Simulation summary

With rev-vdW-DF2, we obtain for gold dioxide (space group Fmmm) (-1.5% biaxial strain in the (001) plane) a volume of 16 Å³/atom. With MEAM (force field), we obtain for hcp Mn (space group P63/mmc) a volume of 12 Å³/atom. Experiment gives Mn (I-43m) a volume of 12.21 Å³/atom (298 K, diffraction). Calculations on ZnGaAlO4 (space group Imma) (-0.5% biaxial strain in the (001) plane) with GGA-PBEsol yield a volume of 10 Å³/atom. Calculations on rocksalt gallium telluride (space group Fm-3m) (at 4 GPa) with MACE-MPA-0 (machine-learned potential) yield a volume of 24 Å³/atom. Experiment gives GaTe (C2/m) at ambient pressure a volume of 29.94 Å³/atom (diffraction). With GGA-PBEsol, we obtain for ordered Ge0.625Si0.375 (space group P3m1) (-1.2% biaxial strain in the (0001) plane) a volume of 21 Å³/atom. With GGA-PBEsol, we obtain for TiBiFe2O6 (space group R3) (remark: not the ground state) a volume of 11 Å³/atom. Calculations on Pb3WO5BrCl (space group Cmcm) with r²SCAN+SOC yield a volume of 19 Å³/atom. Calculations on HgSe2 (space group Pa-3) with PET-MAD-S 1.6 (machine-learned potential) yield a volume of 26 Å³/atom.